Calculated properties

Calculations on ZrMg4N4 (space group P-1, No. 2) with r2SCAN+rVV10 yield a volume of 12.7 Å³ per atom. Calculations on inverse spinel SnZn2O4 (space group Imma, No. 74) with derived from AMSET without the carriers' screening of phonons (r2SCAN's bands fitted to HSE06's, with spin-orbit coupling), and from the phonons' Boltzmann equation (r2SCAN+rVV10) yield a peak figure of merit with holes at 600 K for the lattice scaled from 300 K of 0.031. As measured, ZnAs (Pbca) has a thermal conductivity of 2 W/(m K) (295 K, total conductivity measured at 2-400 K). Calculations on orthorhombic ZnAs with DFT (r2SCAN) yield a lattice thermal conductivity along a at 300 K by the Boltzmann equation in r2SCAN of 2.88 W/(m K), a lattice thermal conductivity along b at 300 K by the Boltzmann equation in r2SCAN of 3.57 W/(m K), a lattice thermal conductivity along c at 300 K by the Boltzmann equation in r2SCAN of 3.47 W/(m K), a free path beyond which half of the heat is carried at 300 K by the Boltzmann equation in r2SCAN of 86.9 nm, a mean lattice thermal conductivity with one isotope of each element at 300 K by the Boltzmann equation in r2SCAN of 3.33 W/(m K) and a share of the heat-carrying phonons' scattering that is by four-phonon collisions at 300 K by the Boltzmann equation in r2SCAN of 8.1 %. Calculations on a (21-31)-oriented surface of Be2Co3Lu (space group P6/mmm, No. 191) with DFT (r2SCAN) yield a work function of 4.01 eV. Calculations on Tc2TaHf (space group Fm-3m, No. 225) with DFT (r2SCAN) yield a magnetic moment of 0.00 μB per atom. Calculations on sodalite-type Al6Ca4O12Te with r2SCANh (remark: without LO-TO splitting) yield a highest zone-center phonon of 924 cm⁻¹. With DFT (PBEsol), we obtain for MgZn2-type Ru2Tm a logarithmic mean energy of the phonons that couple of 14.3 meV, a London penetration depth without defects of 65 nm, a coherence length without defects of 37 nm, a spread of the superconducting gap over the Fermi surface of 61 % and a product of λ and the phonons' mean square energy of 214 meV². Calculations on white P (space group P-1, No. 2) with at 0 K, the Pockels tensor yield a largest clamped Pockels coefficient r of 0.00 pm/V, a clamped n³r over the permittivity along the field in the best direction of 0.00 pm/V and a largest clamped n³r of 0.00 pm/V. Calculations on Mo2MgO4 (space group Fd-3m, No. 227) (temperature: 300, mass of: Mg, mass: 91.2) with Boltzmann equation in r2SCAN+U, with Mg's mass set to 91.2 yield a mean width of the phonons, as a share of their frequency, at 300 K by the Boltzmann equation in r2SCAN+U, with one element's mass changed of 0.65 %, a share of the lattice thermal conductivity that is tunnelling between modes at 300 K by the Boltzmann equation in r2SCAN+U, with one element's mass changed of 1.61 %, a share of the heat-carrying phonons' scattering that is by four-phonon collisions at 300 K by the Boltzmann equation in r2SCAN+U, with one element's mass changed of 3.2 % and a free path beyond which half of the heat is carried at 300 K by the Boltzmann equation in r2SCAN+U, with one element's mass changed of 99.1 nm. Calculations on a (0 0 1)-oriented surface of Ta2Te (space group P4/nmm, No. 129) with r2SCAN+rVV10 yield a work function of 3.79 eV. With r2SCAN+rVV10, we obtain for In2SrAs2 (space group P6_3/mmc, No. 194) a bulk modulus of 53 GPa. With DFT (r2SCAN), we obtain for NaSrCu (space group P-3m1) a density of 2.72 g/cm³, a cohesive energy of 2.28 eV/atom and a states at Fermi level of 0.549 per eV per atom. With hybrid DFT (HSE06), we obtain for Ga12SrO19 (space group P6_3mc, No. 186) a calculated least direct gap of 3.98 eV and a calculated band gap with spin-orbit coupling of 3.98 eV. With Boltzmann equation in r2SCAN, with Lu's mass set to 45, we obtain for X2-Lu2SiO5 (temperature: 300, mass of: Lu, mass: 45.0) a mean lattice thermal conductivity at 300 K by the Boltzmann equation in r2SCAN, with one element's mass changed of 4.57 W/(m K), a lattice thermal conductivity in its best direction at 300 K by the Boltzmann equation in r2SCAN, with one element's mass changed of 4.83 W/(m K), a lattice thermal conductivity in its worst direction at 300 K by the Boltzmann equation in r2SCAN, with one element's mass changed of 4.32 W/(m K), a ratio of the best direction's lattice thermal conductivity to the worst's at 300 K by the Boltzmann equation in r2SCAN, with one element's mass changed of 1.12, a mean lattice thermal conductivity with one isotope of each element at 300 K by the Boltzmann equation in r2SCAN, with one element's mass changed of 4.58 W/(m K) and a mean width of the phonons, as a share of their frequency, at 300 K by the Boltzmann equation in r2SCAN, with one element's mass changed of 1.64 %. With DFT (r2SCAN), we obtain for Sn2Ag2Sr (space group I4/mmm, No. 139) a magnetic moment of 0.00 μB per atom. Calculations on CuAlTeSe (space group Cc) with full matrix elements in PBEsol, on HSE06's bands yield a hole mobility from full matrix elements of 230 cm²/(V s). With hybrid DFT (HSE06), we obtain for WZnSrBaO6 (space group F-43m, No. 216) (remark: without LO-TO splitting) a highest zone-center phonon of 862 cm⁻¹. With DFT (r2SCAN), we obtain for Sn2SeS (space group P2_1/m, No. 11) a bulk modulus of 24 GPa. With DFT (r2SCAN), we obtain for Al5Pt (space group I4/mcm, No. 140) a magnetic moment of 0.00 μB per atom. Calculations on Ti2GdNaO6 (space group Pmc2_1, No. 26) with r2SCAN+U, with HSE06's ε∞ yield a highest vibration at Γ, with the longitudinal shift of 888 cm⁻¹ and a largest principal refractive index of 2.23. Calculations on NbRuSr2O6 (space group P2_1/c, No. 14) (wavelength: 633, thickness: 10) with DFT (r2SCAN) yield a redness a* of 12, a yellowness b* of 4, a chroma C* of 13, a share of sunlight that a flat surface absorbs of 75 %, a transmittance of daylight through a film 10 nm thick of 57 % and a width of the hyperbolic range of photon energy of 0.00 eV. Calculations on SnAu2Pd5 (space group I4/mmm, No. 139) with r2SCAN+rVV10 yield a formation energy of -0.34 eV per atom. Calculations on a (1 1 0)-oriented surface of Zn2CdMgSe4 (space group I-42m, No. 121) with DFT (r2SCAN) yield a surface energy of 0.43 J/m². Calculations on CdAg2SiTe4 (space group I-42m, No. 121) with r2SCAN+rVV10 yield a lattice thermal conductivity in its best direction at 300 K by the Boltzmann equation in r2SCAN of 0.81 W/(m K). Calculations on CdLi2GeO4 (space group Pmn2_1, No. 31) with DFT (r2SCAN) yield a formation energy of -1.94 eV per atom. Calculations on Mg3Ge9B36C (space group R3m, No. 160) with DFT (PBEsol) yield a magnetic moment of 0.00 μB per atom. Calculations on a (2 0 -1)-oriented surface of NbCl4 (space group C2/m, No. 12) with r2SCAN+rVV10 yield a surface energy of 0.12 J/m². Calculations on Ru2TaY (space group Fm-3m, No. 225) with DFT (r2SCAN) yield a magnetic moment of 0.00 μB per atom. With DFT (r2SCAN), we obtain for ZnDyAsO (space group P4/nmm, No. 129) a bulk modulus of 85 GPa. With DFT (r2SCAN), we obtain for Cr3Si-type SnMo3 a width of the hyperbolic range of photon energy of 0.00 eV, a chroma C* of 3, a lightness L* of 82.4, a redness a* of -3, a yellowness b* of 1 and a least plasma energy over polarisations of 5.38 eV. With the bands' velocities (r2SCAN, with PBEsol's spin-orbit correction), we obtain for Ta5B6 (space group Cmmm, No. 65) a plasma energy in r2SCAN, with any correction for spin-orbit coupling of 4.99 eV. Calculations on Pb3Ti2O7 (space group Imm2) with DFT (r2SCAN) yield a formation energy of -2.29 eV per atom.